Computed values

With revPBE, we obtain for Ba2LuRuO6 (Fm-3m) (remark: not the ground state) a net magnetization of 0.30 μB/atom.

Calculations on Hf2NbVSi4 (#47) with PBE yield an electronic DOS in a window of about ±0.2 eV centered on the Fermi energy of 0.587 states/eV per atom.

With PBEsol+D3, we obtain for zinc-blende GeC (F-43m) a νH of 0.190, a calculated Vickers hardness (empirical relation) of 23.02 GPa, a longitudinal acoustic velocity (polycrystalline average) of 8.218 km s⁻¹, a vt (polycrystal) of 5.086 km s⁻¹ and an elastic Debye temperature θD of 730.9 K.

Calculations on Bi2VAsO8 (I-4) (-0.8% biaxial strain in the (110) plane) with PET-OMat-S (machine-learned potential) yield an elastic strain energy of 0.989 meV atom⁻¹ and an average in-plane normal stress (+ tensile, − compressive) of -1.552 GPa.

With PBEsol, we obtain for Al2CuSn (#99) a volume of 17.3 Å3/atom.

Calculations on MgSnS2 (P4mm) with SCAN yield a harmonic average of the effective mass of holes over crystal directions of 0.737 m₀.

With PBEsol, we obtain for cassiterite (tin dioxide) (under uniaxial strain of +1.5% in the [100] direction) (remark: without LO-TO splitting) a maximum zone-center phonon frequency (no LO-TO splitting) of 731 cm^-1. In the lab, unstrained SnO2 (rutile, P42/mnm) shows a highest zone-centre phonon of 779.2 cm⁻¹ (powder, Raman).

Calculations on ordered Ge0.5Si2.5N4 (#6) ((001) in-plane biaxial strain of -3%) with PET-MAD-S 1.6 (machine-learned potential) yield an elastic strain energy of 27.83 meV atom⁻¹ and an average in-plane normal stress (+ tensile, − compressive) of -14.45 GPa.

With r²SCAN, we obtain for B1 yttrium arsenide a volume of 24.7 Å3/atom. Measurements on it find a volume of 24.21 Å³/atom (diffraction).

With LDA, we obtain for MnAuNiGe (#216) an electronic DOS in a window of about ±0.2 eV centered on the Fermi energy of 0.593 states/eV per atom, an average band velocity magnitude at EF of 4.777 10⁵ m/s, a spin polarization near EF of -10.16 % and a largest local spin magnetic moment μ_spin of 3.491 μB.

With rev-vdW-DF2, we obtain for MnNiSe2 (#160) an electronic DOS in a window of about ±0.2 eV centered on the Fermi energy of 0.522 states/eV per atom, an average band velocity magnitude at EF of 3.419 10⁵ m/s, a spin polarization near EF of 46.25 % and a largest local spin magnetic moment μ_spin of 3.178 μB.

Calculations on TiBiFe2O6 (#146) with PBEsol yield a largest local spin magnetic moment μ_spin of 3.540 μB.

With PBEsol, we obtain for CsAgF2 (#123) a volume of 20.7 Å3/atom.

Calculations on BaPt2Se3 (#92) with PBE yield a density of 7.571 g/cm^3, a mean nearest-neighbour (NN) spacing of 2.610 Å, a cell length a of 7.167 Å, a length of lattice vector c of 13.06 Å and an avg. 1NN shell distance (Se site) of 2.454 Å.

With HSE06, we obtain for BaZnOS (barium zinc oxysulfide) (#63) (under uniaxial strain of -1% in the [100] direction) a computed E_gap of 3.43 eV. Measurements on unstrained BaZnOS (Cmcm) find a band gap of 3.9 eV (powder, diffuse reflectance).

With HSE06@PBE, we obtain for YAl3O6 (R3) (-3.6% uniaxial strain along [0001], other dimensions held) a computed E_gap of 6.93 eV.

With r²SCAN+rVV10, we obtain for GaB2N3 (#12) a volume of 10.4 Å3/atom.

Calculations on Th3B2C3 (#10) (under uniaxial strain of +2% in the [001] direction) with r²SCAN yield a computed E_gap of 0.00 eV.

Calculations on InGa2N3 (#8) (under uniaxial strain of -3% in the [010] direction) with PBE+D3 (remark: doubtful) yield a harmonic average of the effective mass of holes over crystal directions of 0.252 m₀.

With GFN1-xTB (tight binding), we obtain for Ge11C (#156) a volume of 22.4 Å3/atom.

With PBE, we obtain for Al2TaNbO8 (#8) (+2.4% biaxial strain parallel to (010), zero out-of-plane strain) a mean nearest-neighbour (NN) spacing of 1.897 Å, a shortest O nearest-neighbour distance of 1.798 Å and a maximum first-shell bond length around oxygen of 2.245 Å.

Calculations on LiSbOSe (#160) with SevenNet-l3i5 (machine-learned potential) yield a formation energy per atom of -0.79 eV per atom.

Calculations on Pt2AuAg (#10) with EAM (force field) yield a G_Hill of 46.78 GPa, a Young's modulus (Voigt–Reuss–Hill average) of 130.6 GPa, a νH of 0.396, a longitudinal acoustic velocity (polycrystalline average) of 3.826 km s⁻¹, a vt (polycrystal) of 1.589 km s⁻¹ and an elastic Debye temperature θD of 214.3 K.

Calculations on Ti2NbN3 (#139) ((001) in-plane biaxial strain of +2.25%) with PBEsol yield an electronic DOS in a window of about ±0.2 eV centered on the Fermi energy of 0.449 states/eV per atom, an elastic strain energy of 20.89 meV atom⁻¹ and an average in-plane normal stress (+ tensile, − compressive) of 14.53 GPa.

With HSE06@PBE, we obtain for a 2D slab of Sb2SeTe2 (biaxially strained in plane by -1%) (remark: doubtful) a computed minimum direct band gap of 1.325 eV.

Calculations on ordered In0.75Ga0.25Se (#121) ((001) in-plane biaxial strain of +1%) with LDA (remark: without LO-TO splitting) yield a maximum zone-center phonon frequency (no LO-TO splitting) of 254 cm^-1.

With MACE-MPA-0+D3(BJ) (machine-learned potential), we obtain for ordered AlSb0.5P0.5 (#160) a C44 of 27.90 GPa.

With r²SCAN+rVV10, we obtain for Ga2InB3Sb6 (#156) a computed E_gap of 0.00 eV.

With PBEsol, we obtain for PdAg3 (#187) a C13 of 87.41 GPa, a C33 of 222.4 GPa, a C44 of 32.38 GPa, a νH of 0.354, a longitudinal acoustic velocity (polycrystalline average) of 4.188 km s⁻¹ and a vt (polycrystal) of 1.988 km s⁻¹.

Calculations on MoP (molybdenum phosphide) (#109) with CHGNet 0.3.0 (machine-learned potential) yield a volume of 14.6 Å3/atom. In experiments on MoP (P-6m2), the volume is 14.35 Å³/atom (diffraction).

Calculations on Na2CO3 (C2/m) (+2% biaxial strain in the (010) plane, other dimensions held) with PBE yield a computed minimum direct band gap of 3.724 eV.

Calculations on Sn2HfRuO6 (#225) with PBE yield a volume of 13.2 Å3/atom.